Simulation summary

Mo$_3$Cr$_3$Ge$_2$ in R32 by HSE -> N(E) within ~0.2 eV of E$_F$ 0.473 states/eV per atom
Ir$_3$Ti$_5$ in Im-3m by mBEEF -> N(E) within ~0.2 eV of E$_F$ 0.954 states/eV per atom
Sb$_2$B$_2$P$_3$As in P3m1, at the lattice parameters of Al$_2$B$_2$P$_3$As by OFR2 -> N(E) within ~0.2 eV of E$_F$ 0.334 states/eV per atom
Al$_3$Ag$_3$Zr$_2$Sc in Amm2 by HISS+SOC -> N(E) within ~0.2 eV of E$_F$ 0.357 states/eV per atom
Ag$_2$Rh$_2$Ca$_3$SrN$_2$ in Fmmm by WC -> N(E) within ~0.2 eV of E$_F$ 0.406 states/eV per atom
Pt in R-3m by WC -> N(E) within ~0.2 eV of E$_F$ 1.839 states/eV per atom, mean Fermi velocity ⟨v$_F$⟩ 3.493 10⁵ m/s
YTaPb in P4/nmm, on the lattice of YTaGe by BEEF-vdW -> N(E) within ~0.2 eV of E$_F$ 0.832 states/eV per atom
InCu$_3$AuCo in P3m1 by r²SCAN -> N(E) within ~0.2 eV of E$_F$ 0.364 states/eV per atom, spin polarisation in the vicinity of the Fermi level -21.18 %, maximum local spin moment 1.953 μB
SnNb$_7$ in I4/mmm by HSE -> N(E) within ~0.2 eV of E$_F$ 0.949 states/eV per atom, Hill shear modulus 38.34 GPa, VRH Young's modulus 107.1 GPa, C11 239.2 GPa, C12 138.4 GPa, C13 139.9 GPa
L12 Al$_3$Pu by GGA-PBEsol (remark: not the ground state) -> N(E) within ~0.2 eV of E$_F$ 1.944 states/eV per atom, mean Fermi velocity ⟨v$_F$⟩ 1.462 10⁵ m/s, spin polarisation in the vicinity of the Fermi level 73.19 %, maximum local spin moment 4.774 μB
CrNb$_3$C$_3$ in R3m by MS-PBEl -> N(E) within ~0.2 eV of E$_F$ 0.286 states/eV per atom
PtBi$_2$CuO$_6$ in R3 by r²SCAN -> N(E) within ~0.2 eV of E$_F$ 0.376 states/eV per atom, spin polarisation in the vicinity of the Fermi level -98.66 %, maximum local spin moment 0.554 μB
CaMn2Bi2 in P-3m1 by GGA-PBEsol (remark: not the ground state) -> N(E) within ~0.2 eV of E$_F$ 1.191 states/eV per atom, spin polarisation in the vicinity of the Fermi level -51.27 %, maximum local spin moment 3.867 μB, orbital contribution to the magnetic moment of the most magnetic element 0.078 μB [measured: ordered moment = 3.85 μB (trigonal CaAl2Si2-type, for Mn, neutron diffraction)]
PbHgLa in P6$_3$mc by GGA-PBEsol -> N(E) within ~0.2 eV of E$_F$ 0.605 states/eV per atom, Hill shear modulus 21.75 GPa, VRH Young's modulus 57.62 GPa, C11 90.81 GPa, C12 62.59 GPa, C13 33.45 GPa
Bi$_3$S$_4$ in R-3m by HSE06+D3(BJ) -> N(E) within ~0.2 eV of E$_F$ 0.299 states/eV per atom
TiGa3 in Pm-3m, on the lattice of TiAl3 by LDA -> N(E) within ~0.2 eV of E$_F$ 0.580 states/eV per atom, mean Fermi velocity ⟨v$_F$⟩ 5.270 10⁵ m/s